| crystal | symmetry | case | functional | remark | result | lab value |
|---|---|---|---|---|---|---|
| Sn9O14 | P2/c | - | r2SCAN+rVV10 | - | shear modulus μ 46 GPa; elastic modulus 109 GPa | - |
| LiHTeO4 | Pc | (010) surface | r2SCAN+rVV10 | - | E_surf 0.59 J m-2 | - |
| hexagonal WMoNi2P4 (tungsten molybdenum nickel phosphide) | P-6m2, no. 187 | - | r2SCAN | - | bulk modulus K 203 GPa | - |
| TaVAl2B8 | Pmma | - | r2SCAN | - | density ρ 6.06 g cm⁻³; E_compound − E_competing phases 28 meV per atom; density of states at the Fermi level 0.08 per eV per atom | - |
| triclinic Al2Ge5O13 | P-1, no. 2 | - | r2SCAN | - | optical dielectric constant calculated with r2SCAN 3.73 | - |
| Gd3MgHO5 | Cmc21 | - | r2SCAN | - | shear modulus μ 51 GPa; elastic modulus 135 GPa | - |
| monoclinic LiB22N22 | C2/m, no. 12 | - | r2SCAN+D4 | - | V/N 8.7 Å³ per atom | - |
| trigonal NiVTcO7 (nickel vanadium technetium oxide) | P-3, no. 147 | - | r2SCAN+U+rVV10 | - | formation energy -1.74 eV/atom | - |
| Pt3B | P63/mcm | - | r2SCAN | - | total magnetic moment per atom 0.00 μ_B/atom | - |
| tetragonal Zr4ON | I41md, no. 109 | - | r2SCAN | - | density ρ 6.81 g cm⁻³; E_compound − E_competing phases 20 meV per atom; cohesive energy 6.72 eV/atom; density of states at the Fermi level 0.40 per eV per atom | - |
| tetragonal Ba-Sc-Ir-Cu compound Ba2Sc8Ir5Cu3 | P4/nmm, no. 129 | - | r2SCAN | - | formation energy -0.72 eV/atom | - |
| ZrW3O8 | P63mc | - | r2SCAN | - | density ρ 8.70 g cm⁻³; E_compound − E_competing phases 116 meV per atom; cohesive energy 6.76 eV/atom | - |
| tetragonal Mo-Re-Al compound MoRe3Al2 | P4mm, no. 99 | - | r2SCAN | - | density ρ 13.54 g cm⁻³; E_compound − E_competing phases 25 meV per atom; cohesive energy 6.18 eV/atom; density of states at the Fermi level 0.39 per eV per atom | - |
| rhombohedral UB6O12 (3-1-21) | R-3, no. 148 | - | HSE06, as a correction to r2SCAN+rVV10 | about 1.4 eV less on a face of like energy | HSE06 ionization potential 9.75 eV; electron affinity χ of the lowest-energy surface calculated with HSE06 5.96 eV | - |
| orthorhombic TaHf2O2N | Amm2, no. 38 | - | r2SCAN | - | theoretical bandgap energy 0.00 eV | - |
| tetragonal Cu3PSe4 (102) | I-42m, no. 121 | - | r2SCAN | - | E_surf 0.34 J m-2 | - |
| AcCuAs2 | I4/mmm | - | r2SCAN+rVV10 | - | formation energy -0.94 eV/atom | - |
| Sr2YSc2O6 | I4/mmm | - | r2SCAN | - | total magnetic moment per atom 0.00 μ_B/atom | - |
| monoclinic Ta12MoO33 (tantalum molybdenum oxide) | C2, no. 5 | - | HSE06 | - | theoretical bandgap energy 3.81 eV | - |
| trigonal Na3Ti14N18 (sodium titanium nitride) | P-31m, no. 162 | - | r2SCAN | - | theoretical bandgap energy 0.00 eV | - |
| Cd4Te3S | I-42m | - | r2SCAN | - | shear modulus μ 15 GPa; elastic modulus 40 GPa | - |
| Sr2Sc7Hf2In3C3O2 | P4mm | (001) surface | PBEsol | - | E_surf 0.37 J m-2 | - |
| monoclinic TiAlKGeO6 | C2, no. 5 | - | r2SCAN | - | density ρ 2.02 g cm⁻³; E_compound − E_competing phases 94 meV per atom; cohesive energy 5.65 eV/atom | - |
| orthorhombic Ca-Mg-Cu compound Ca2MgCu2 (100) | Immm, no. 71 | - | r2SCAN | - | E_surf 0.74 J m-2 | - |
| KCuIr2S4 | P-3m1 | - | r2SCAN | - | V/N 19.2 Å³ per atom | - |
| monoclinic PbY8Sc7O32 | Pm, no. 6 | - | r2SCAN | - | total magnetic moment per atom 0.00 μ_B/atom | - |
| rhombohedral Pd3Te2Se6 | R-3, no. 148 | - | r2SCAN | - | density ρ 6.75 g cm⁻³; E_compound − E_competing phases 64 meV per atom; cohesive energy 3.12 eV/atom; density of states at the Fermi level 0.57 per eV per atom | - |
| orthorhombic FeHfO3 (iron hafnium oxide) | Pnma, no. 62 | - | r2SCAN+U | - | density ρ 8.14 g cm⁻³; E_compound − E_competing phases 99 meV per atom | - |
| ZnBe3Te4 | I-42m | interstitial H | the study of a defect (r2SCAN, against HSE06's band edges) | - | energy of formation of the defect with the Fermi energy at the gap centre, in the growth limit that favours it 1.69 eV | - |
| Cd(HF)F2·H2O | Cmc21 | - | HSE06+D3 | - | formation energy -1.68 eV/atom | - |
| Ni3SiO5 | C2/m | - | r2SCAN+U | - | V/N 9.6 Å³ per atom | - |
| inverse perovskite Ba3GeO | Pnma, no. 62 | - | r2SCANh | - | theoretical direct gap Eg^dir 0.85 eV; theoretical band gap including spin-orbit coupling 0.83 eV; density ρ 5.35 g cm⁻³; E_compound − E_competing phases -30 meV per atom | optical gap 0.58 eV (at an unstated temperature, by diffuse reflectance, on a polycrystal), band gap 0.58 eV (orthorhombic inverse perovskite, ceramic, 300 K, diffuse reflectance) |